Calculations on L12 TaIr3 with GGA-PBEsol yield a lattice parameter a of 3.883 angstrom. Measurements on it find a = 3.886 Å (diffraction).
Calculations on the point defect Ag_{K} in cubic francium potassium iron fluoride Fr2KFeF6 (space group Fm-3m, cubic) (1 of 4 replaced) with MS1 yield a total spin magnetic moment of the cell of 20 μ_B and a largest atomic spin magnetic moment of 4.273 μ_B.
With HISS, we obtain for a sheet of InSbSe3 a theoretical largest energy gap near the Fermi level of 1.417 eV and a theoretical E_LUMO − E_HOMO of 1.417 eV.
With Hartree-Fock, we obtain for monoclinic ferrous tantalate (FeTa2O6) (space group C2/m, monoclinic) (remark: doubtful) a theoretical largest energy gap near the Fermi level of 12.64 eV and a theoretical E_LUMO − E_HOMO of 12.64 eV.
With r²SCAN+SOC, we obtain for the point defect W_{Ti} in NiAs-type titanium(II) selenide (space group P63/mmc, hexagonal) (1 of 18 replaced) an energy of substitution of 3.3 eV.
With GGA-PBEsol, we obtain for the point defect V_{Mg} (q = 0) in tetragonal Ba-Mg-In-Ga compound BaMg2InGa (space group I4mm, tetragonal) (25-site supercell) a N(E) within ~0.4 eV of EF of 0.600 states/eV per atom.
Calculations on an isolated sheet of monoclinic Mn2GeBr6 (space group C2/m, monoclinic) (2-layer) with r²SCAN+rVV10 yield a reciprocal of the direction-averaged inverse hole effective mass of 1.173 m_0 and a largest atomic spin magnetic moment of 4.609 μ_B.
Calculations on Y4IrIn (space group F-43m) with GGA-PBEsol yield a ΔHf of -0.6 eV atom⁻¹.
With rVV10, we obtain for a sheet of Mo2SeTe3 (space group Cm) (1 layer) a theoretical energy gap of 1.1 eV.
Calculations on the (10-10) surface of Mn2Ga2Sn (space group P-3m1) (7.5 Å film) with GGA-PBEsol yield a N(E) within ~0.2 eV of EF of 0.529 states/eV per atom, a DOS spin polarization near EF of -19.75 % and a largest atomic spin magnetic moment of 3.299 μ_B.
With GGA-PBEsol, we obtain for orthorhombic MnBiSe2Br (space group Pnma, orthorhombic) (remark: not the ground state) a largest atomic spin magnetic moment of 4.353 μ_B.
With r²SCAN, we obtain for tetragonal lanthanum antimonide La2Sb (space group I4/mmm, tetragonal) a cell volume per atom of 33 Å^3/atom. Measurements on La2Sb (I4/mmm) find a volume of 32.32 Å³/atom (diffraction).
Calculations on the tetragonal yttrium zirconium nitride YZr2N3 (001) surface (space group I4/mmm, tetragonal) (20.9 Å slab) with SevenNet-l3i5 (machine-learned potential) yield a surface energy of 1.3 J m⁻².
Calculations on the point defect H_{i} (q = 0) in tetragonal barium bismuth oxide Ba5Bi2O2 (space group P4/mmm, tetragonal) (36-site supercell, all Δμ = 0 relative to the elemental phases) with vdW-DF2 (remark: doubtful: it includes the strain energy of another functional's geometry) yield a formation energy E_f of 1.0 eV.
Calculations on orthorhombic CoAsO4 (space group Imma, orthorhombic) with PET-OMat-S (machine-learned potential) yield a cell volume per atom of 11 Å^3/atom.
With PET-OMat-S (machine-learned potential), we obtain for rhombohedral hafnium tungsten titanium carbide Hf2WTiC4 (space group R3m, rhombohedral) a compression modulus of 264 GPa.
Calculations on the point defect Nb_{Al} (site 3 of 5) in tetragonal titanium trialuminide (TiAl3) (space group I4/mmm, tetragonal) (dopant: Nb, 8.33%) with r²SCAN yield a N(E) within ~0.4 eV of EF of 0.395 states/eV per atom.
Calculations on tetragonal Fe-Co-Ni compound Fe5CoNi4 (space group P4/m, tetragonal) with MEAM (force field) (remark: doubtful: it relaxed to a cell whose proportions differ from the given one's by over 8%) yield a cell volume per atom of 11 Å^3/atom.
Calculations on the rhombohedral Mg-La-Au-Zn compound Mg2LaAu4Zn (10-10) surface (space group R-3m, rhombohedral) (3.9 Å slab) with HSE yield a N(E) within ~0.2 eV of EF of 0.375 states/eV per atom.
Calculations on the tetragonal rubidium gold carbide RbAuC2 (110) surface (space group P4/mmm, tetragonal) (9.5 Å slab) with GGA-PBEsol yield a theoretical energy gap of 1.9 eV.
Calculations on monoclinic Al3GaSe4TeS (space group Pm, monoclinic) with PET-OMat-S+D3(BJ) (machine-learned potential) yield a cell volume per atom of 27 Å^3/atom.
With GAM, we obtain for Se substituting for Ga in spinel ZnGa2O4 (space group Fd-3m) (1 in 8) (remark: doubtful: it includes the strain energy of another functional's geometry) an energy of substitution of 6.0 eV.
Calculations on the trigonal In4P2AsSb (11-20) surface (space group P3m1, trigonal) (10.7 Å slab) with vdW-DF2 yield a CBM depth below vacuum of 4.6 eV.
With PBEsol0, we obtain for rhombohedral LaCuSO (space group R3m, rhombohedral) a photon energy at which the absorption coefficient reaches 10 μm⁻¹ of 4.453 eV, an optical reflectance for 589 nm light of 15.22 %, an optical constant n at 589 nm of 2.280, an extinction coefficient κ (λ = 589 nm) of 0.000, an optical constant n at 193 nm of 2.119 and an extinction coefficient κ (λ = 193 nm) of 1.190.
Calculations on the (001) surface of Bi2O2S (space group Pnnm) (5.7 Å film) with LDA (remark: doubtful: it includes the strain energy of another functional's geometry) yield a surface energy of 1.1 J m⁻².
With PBEsol+DMFT, we obtain for tetragonal Ba4Ir3RhSb4F4 (space group I-42m, tetragonal) a largest long-lived d-shell local moment in the paramagnetic state of 0.093 μ_B, a max. d-shell μ_inst of 0.991 μ_B and a mass enhancement m*/m of 1.025.
With r²SCAN, we obtain for the tetragonal La-Pd-Cu-Sn compound LaPdCuSn2 (100) surface (space group P4/nmm, tetragonal) (6.7 Å slab) a surface energy of 1.1 J m⁻².
Calculations on rhombohedral Ir4Sb4TeS3 (space group R3, rhombohedral) with HSE yield a cell volume per atom of 19 Å^3/atom.
Calculations on trigonal Ni-Cu-Sn compound NiCuSn2 (space group P-3m1, trigonal) with GGA-PBEsol yield a cell volume per atom of 17 Å^3/atom.
Calculations on tetragonal Ba4MgCuGe4O14 (space group P-4, tetragonal) with MACE-MPA-0 (machine-learned potential) yield a Hill shear modulus of 31.59 GPa, an E_VRH of 82.31 GPa, a frequency of the highest optical mode at Γ in the computed cell of 743.4 cm⁻¹, an alloy formation enthalpy from the P-421m parent compounds Ba2CuGe2O7 and Ba2MgGe2O7 of 0.290 meV per atom, a polycrystalline Poisson's ratio ν (Hill average) of 0.303 and a longitudinal acoustic velocity (polycrystalline average) of 4.874 km s⁻¹.
With r²SCAN+D3(BJ), we obtain for D0a NbPt3 a theoretical energy gap of 0.0 eV.
Calculations on orthorhombic Fe-Co-Ni compound FeCoNi6 (space group Cmcm, orthorhombic) with r²SCAN yield a ρ_calc of 9.031 g cm⁻³, an average nearest-neighbor distance of 2.452 angstrom, a lattice parameter a of 4.951 angstrom, a unit-cell edge length b of 14.02 angstrom, a cell parameter along the c axis of 4.948 angstrom and an average distance between Co and its 12 nearest neighbours of 2.472 angstrom.